Li10SiP2Se12 in P42mc, -1% uniaxial strain along [100] by HSE06 hybrid DFT -> unit cell dimension c 13.29 Å, crystallographic density D<sub>x</sub> 3.286 g/cc, ⟨d<sub>NN</sub>⟩ 2.351 Å, shortest center-to-vertex distance in the P coordination polyhedron 2.188 Å, maximum first-shell P–neighbour separation r<sub>max</sub> 2.217 Å, strain averaged over the two transverse directions 0.326 %
t-LaVO<sub>4</sub>, +1% uniaxial strain along [100] by r2SCAN meta-GGA -> unit cell dimension c 6.534 Å, crystallographic density D<sub>x</sub> 4.592 g/cc, ⟨d<sub>NN</sub>⟩ 1.842 Å, shortest center-to-vertex distance in the O coordination polyhedron 1.716 Å, maximum first-shell O–neighbour separation r<sub>max</sub> 1.718 Å, strain averaged over the two transverse directions -0.160 % [observed: unstrained LaVO4 (I41/amd): a = 7.458, c = 6.542 Å (X-ray diffraction)]
YAuO2 in P63/mmc, -3% uniaxial strain along [11-20] by DFT (PBEsol) -> unit cell dimension c 12.06 Å, crystallographic density D<sub>x</sub> 8.290 g/cc, ⟨d<sub>NN</sub>⟩ 2.068 Å, shortest center-to-vertex distance in the Y coordination polyhedron 2.246 Å, maximum first-shell Y–neighbour separation r<sub>max</sub> 2.270 Å, strain averaged over the two transverse directions 0.756 %
Sr<sub>8</sub>SnPbO<sub>12</sub> in R-3, #148, +2% uniaxial strain along [11-20] by r2SCAN meta-GGA -> unit cell dimension c 12.09 Å, crystallographic density D<sub>x</sub> 5.755 g/cc, ⟨d<sub>NN</sub>⟩ 2.292 Å, shortest center-to-vertex distance in the Sr coordination polyhedron 2.476 Å, maximum first-shell Sr–neighbour separation r<sub>max</sub> 3.015 Å, strain averaged over the two transverse directions -0.544 %
Sb<sub>3</sub>Se<sub>4</sub> in R-3m, #166, -2.4% uniaxial strain along [11-20] by r2SCAN+D3(BJ) -> unit cell dimension c 37.44 Å, crystallographic density D<sub>x</sub> 5.910 g/cc, ⟨d<sub>NN</sub>⟩ 2.782 Å, shortest center-to-vertex distance in the Sb coordination polyhedron 2.710 Å, maximum first-shell Sb–neighbour separation r<sub>max</sub> 3.138 Å, strain averaged over the two transverse directions 1.957 %
Mn6ZnSnN2 in P4/mmm, +1% uniaxial strain along [100] by r2SCAN meta-GGA -> unit cell dimension c 8.058 Å, crystallographic density D<sub>x</sub> 6.847 g/cc, ⟨d<sub>NN</sub>⟩ 2.170 Å, shortest center-to-vertex distance in the N coordination polyhedron 1.983 Å, maximum first-shell N–neighbour separation r<sub>max</sub> 2.046 Å, strain averaged over the two transverse directions -0.257 %
Ti<sub>2</sub>Ta<sub>5</sub> in R-3m, #166, -1% uniaxial strain along [11-20] by r2SCAN meta-GGA -> unit cell dimension c 20.01 Å, crystallographic density D<sub>x</sub> 13.36 g/cc, ⟨d<sub>NN</sub>⟩ 2.811 Å, shortest center-to-vertex distance in the Ti coordination polyhedron 2.799 Å, maximum first-shell Ti–neighbour separation r<sub>max</sub> 2.887 Å, strain averaged over the two transverse directions 0.394 %
FeCu12In3 in P4/mmm, +3% uniaxial strain along [100] by DFT (PBEsol) -> unit cell dimension c 13.96 Å, crystallographic density D<sub>x</sub> 9.194 g/cc, ⟨d<sub>NN</sub>⟩ 2.571 Å, shortest center-to-vertex distance in the Fe coordination polyhedron 2.458 Å, maximum first-shell Fe–neighbour separation r<sub>max</sub> 2.743 Å, strain averaged over the two transverse directions -1.205 %